Calculated properties

Calculations on a neutral Ca-on-Y antisite in tetragonal Pt4YCa3 (No. 139) (32-atom supercell) with r2SCAN+SOC yield a density of states within about 0.4 eV of the Fermi level of 0.285 states/eV per atom.

Calculations on a neutral Ga vacancy defect (4-fold site) in orthorhombic Ga2VO4 (No. 74) (pure-element reservoirs, 28-atom supercell) with DFT (r2SCAN) yield a formation energy of 0.83 eV.

With DFT (r2SCAN), we obtain for orthorhombic dimolybdenum nitride (No. 59) a lattice constant a of 2.888 Å, a lattice constant b of 4.191 Å, a lattice constant c of 5.950 Å, a density of 9.495 g/cm³, a mean distance to the nearest neighbour of 2.117 Å and a shortest distance between two atoms of 2.112 Å. When Mo2N (phase not stated) is measured, the density is 9.46 g/cm³.

With r2SCAN+D3(BJ), we obtain for a rhombohedral hafnium(IV) nitride(11-20) slab (No. 166) (6.8 Å thin film) a theoretical band gap of 1.68 eV. In the lab, bulk Hf3N4 (I-43d) shows a band gap of 2.05 eV (soft X-ray absorption and emission spectroscopy).

With HISS, we obtain for monoclinic Sn6Cu2Au3Co (No. 12) a theoretical band gap of 0.00 eV.

Calculations on tetragonal CuZr4Sc (No. 123) with vdW-DF3-opt1 yield a density of states within about 0.2 eV of the Fermi level of 1.230 states/eV per atom.

Calculations on a monoclinic ZrLaTe3(100) slab (No. 12) (12.6 Å thin film) with r2SCAN+SOC (remark: doubtful: it includes the strain energy of another functional's geometry) yield a surface energy of 0.30 J/m².

Calculations on rhombohedral AlZnCu2Sc4 (No. 166) with PET-MAD-S 1.6 (machine-learned potential) yield an elastic constant C44 of 37.82 GPa, a Poisson's ratio (Hill average) of 0.272, a longitudinal speed of sound in a polycrystal of 5.390 km/s, a transverse speed of sound in a polycrystal of 3.015 km/s and an elastic Debye temperature of 381.6 K.